Calculations on the (100) surface of FePdNi4 (#12) (thickness t = 15.1 Å) with HSEsol yield a DOS near E_F (about ±0.2 eV) of 0.266 states/eV per atom, a spin polarisation near the Fermi level of -25.89 % and a maximum local spin moment of 3.470 μ_B. Calculations on the (100) surface of RhPdAs (#129) (thickness t = 9.6 Å) with MS-B86bl yield a DOS near E_F (about ±0.2 eV) of 0.478 states/eV per atom. With MS0, we obtain for a (110)-oriented film of ScPt2In (~9 Å thick, outermost In replaced by Al) a DOS near E_F (about ±0.2 eV) of 0.425 states/eV per atom. Calculations on the (001) surface of Ag5In2Sn2 (#2) (thickness t = 11.2 Å) with optPBE-vdW yield a DOS near E_F (about ±0.2 eV) of 0.332 states/eV per atom. Calculations on the (100) surface of ScRuCoP2 (#119) (thickness t = 3.8 Å) with HSE06 (remark: doubtful) yield a DOS near E_F (about ±0.2 eV) of 0.270 states/eV per atom. Calculations on the (001) surface of CaAuAl2 (#63) (thickness t = 14.0 Å) with TM yield a DOS near E_F (about ±0.2 eV) of 0.565 states/eV per atom. Calculations on the (11-20) surface of Ti2V2C3N (#166) (thickness t = 5.9 Å) with HSE06 yield a DOS near E_F (about ±0.2 eV) of 0.379 states/eV per atom. With HSE06+D3(BJ), we obtain for a 2D sheet of Ti2PSe2 (#166) (1 ML) a DOS near E_F (about ±0.2 eV) of 0.319 states/eV per atom. With r2SCAN+D3(BJ)-ATM, we obtain for La6InSn2 (P-62m) a DOS near E_F (about ±0.2 eV) of 1.185 states/eV per atom. With LDA, we obtain for YAu4Sn (#123) a DOS near E_F (about ±0.2 eV) of 0.355 states/eV per atom. Calculations on the (001) surface of V3Mo (#63) (thickness t = 4.3 Å) with HSE06 yield a DOS near E_F (about ±0.2 eV) of 0.829 states/eV per atom. Calculations on the (110) surface of Hf2VPt (#123) (thickness t = 9.2 Å) with BLYP yield a DOS near E_F (about ±0.2 eV) of 1.087 states/eV per atom, a spin polarisation near the Fermi level of -18.12 % and a maximum local spin moment of 2.212 μ_B. Calculations on the (001) surface of Sr2In2Al (C2/m) (10.5 Å film) with HSE06 yield a DOS near E_F (about ±0.2 eV) of 0.401 states/eV per atom. With HISS, we obtain for TiRh5Ga4 (#123) a DOS near E_F (about ±0.2 eV) of 0.174 states/eV per atom. With optB86b-vdW, we obtain for Zr2Ge (#189) a DOS near E_F (about ±0.2 eV) of 0.685 states/eV per atom. Calculations on the (110) surface of CaMgAuIn (#36) (thickness t = 8.2 Å) with LDA (remark: doubtful) yield a DOS near E_F (about ±0.2 eV) of 0.559 states/eV per atom. With r2SCAN+SOC, we obtain for the (100) surface of La2Zn2In (#127) (thickness t = 7.2 Å) a DOS near E_F (about ±0.2 eV) of 0.962 states/eV per atom. With SOGGA, we obtain for the (10-10) surface of ScCu3Ga2 (#194) (thickness t = 10.7 Å) a DOS near E_F (about ±0.2 eV) of 0.479 states/eV per atom. Calculations on a (110)-oriented film of Cr4Al (slab thickness ca. 9 Å, Miller indices {310} in the underlying cubic lattice, Mo substitution at the outermost Cr positions) with HSE06 yield a DOS near E_F (about ±0.2 eV) of 0.483 states/eV per atom. With r2SCAN+SOC, we obtain for Hf2TaSe6 (#12) a DOS near E_F (about ±0.2 eV) of 0.314 states/eV per atom. Calculations on the (010) surface of V2Rh3 (#71) (thickness t = 7.1 Å) with HSE06 yield a DOS near E_F (about ±0.2 eV) of 0.565 states/eV per atom. With LDA, we obtain for the (010) surface of Ta3W2Mo3 (#71) (thickness t = 9.0 Å) (remark: doubtful) a DOS near E_F (about ±0.2 eV) of 0.627 states/eV per atom. Experiment gives TiNbCN (alloy, Fm-3m) a Young's modulus of 460 GPa (sound velocity). With PBEsol, we obtain for TiNbCN (#109) a DOS near E_F (about ±0.2 eV) of 0.343 states/eV per atom, a polycrystalline shear modulus in the Voigt-Reuss-Hill approximation of 203.9 GPa, a VRH Young's modulus of 499.4 GPa, a C11 of 678.0 GPa, a C12 of 128.3 GPa and a C13 of 122.6 GPa. With BEEF-vdW, we obtain for the (010) surface of TaNb5Ru6 (#71) (thickness t = 10.3 Å) a DOS near E_F (about ±0.2 eV) of 0.727 states/eV per atom. Calculations on the (11-20) surface of LaIrNi2 (#160) (thickness t = 4.2 Å) with PBEsol yield a DOS near E_F (about ±0.2 eV) of 1.467 states/eV per atom. With PBEsol, we obtain for the (001) surface of MnTe2 (#205) (thickness t = 6.3 Å) a DOS near E_F (about ±0.2 eV) of 0.589 states/eV per atom, a spin polarisation near the Fermi level of -49.05 % and a maximum local spin moment of 3.083 μ_B. With r2SCAN, we obtain for the (100) surface of TaMoSi (Pnma) (10.2 Å film) a DOS near E_F (about ±0.2 eV) of 0.618 states/eV per atom. Calculations on the (100) surface of Hf2Rh2Au (P4/mbm) (11.0 Å film) with optB88-vdW (remark: doubtful) yield a DOS near E_F (about ±0.2 eV) of 0.541 states/eV per atom. Calculations on the (001) surface of Sn3AsTe2 (#12) (thickness t = 6.6 Å) with PBEsol yield a DOS near E_F (about ±0.2 eV) of 0.422 states/eV per atom. With r2SCAN+rVV10, we obtain for MgNbCo2 (#225) a DOS near E_F (about ±0.2 eV) of 0.401 states/eV per atom, an average Fermi velocity of 3.878 10⁵ m/s, a spin polarisation near the Fermi level of 80.34 % and a maximum local spin moment of 0.888 μ_B. With r2SCAN, we obtain for B1 InSe a DOS near E_F (about ±0.2 eV) of 0.486 states/eV per atom and an average Fermi velocity of 8.423 10⁵ m/s. With HSE06, we obtain for the (100) surface of Ti2Pd3 (#63) (thickness t = 14.1 Å) a DOS near E_F (about ±0.2 eV) of 0.679 states/eV per atom.